Simulation summary

C12H12Br4CuN2 (P-1), under biaxial strain of +1.6% in the (100) plane by HSE06+D3(BJ) (remark: doubtful: a missing or small moment may come from starting with too little spin, or none) => calculated Eg 0.00 eV
A15 Mo3Pt (Pm-3n), at 20 GPa by PET-MAD-S 1.6 (machine-learned potential) => cell volume per atom 14.3 Å3/atom; vs experimental value: Mo3Pt (Pm-3n) at ambient pressure: volume 15.50 Å³/atom (diffraction)
BaSrIn2 (R3m) by MACE-MPA-0 (machine-learned potential) => cell volume per atom 40.6 Å3/atom
RuRh4Ni5 (P3m1), under biaxial strain of +0.75% in the (0001) plane by r²SCAN => total magnetic moment per atom 0.56 μ_B/atom